First-principles data

| Crystal | Symmetry | System | expt. | Method | Remark | Result |
|---|---|---|---|---|---|---|
| calcium iodide | P-3m1, #164 | based on the r²SCAN-rVV10 crystal structure | band gap = 6.0 eV | r2SCANh | - | calculated band gap 4.6 eV |
| lacunar spinel AlV4S8 | F-43m, #216 | - | - | r2SCAN | - | formation energy -1.2 eV/atom |
| skutterudite rhodium triarsenide | - | - | bulk modulus = 130 GPa (skutterudite) | SCAN | - | bulk modulus 133 GPa |
| Heusler Cu2MnIn | - | at the r2SCAN geometry | - | RPA | - | cohesive energy 2.92 eV per atom |
| V2GeC | P6_3/mmc, #194 | - | - | vdW-DF3-opt2 | without LO-TO splitting | highest zone-center phonon 683 cm-1 |
| α-sodium iridate | - | - | - | vdW-DF-cx | the same as without the splitting, since it is a metal in vdW-DF-cx | highest phonon at Γ with LO-TO splitting 538 cm⁻¹ |
| CsCl-type CsBr | Pm-3m | - | formation enthalpy = -395 kJ/mol, or -2.05 eV/atom (298 K) | HSE06+D3 | - | formation energy -2.0 eV/atom |
| scheelite-type PbWO4 | I41/a | - | optical gap = 3.8 eV (Urbach fit of room-temperature absorption edge) | PBE | - | calculated least direct gap 3.50 eV |